Computed values

lakargiite (ZrCaO3) by GGA-PBEsol → volume 13 Å^3/atom; vs measured: volume = 12.87 Å³/atom (diffraction)
Ru2USi2 (I4/mmm, tetragonal) by MS2 → volume 16 Å^3/atom; vs measured: volume = 16.30 Å³/atom (diffraction)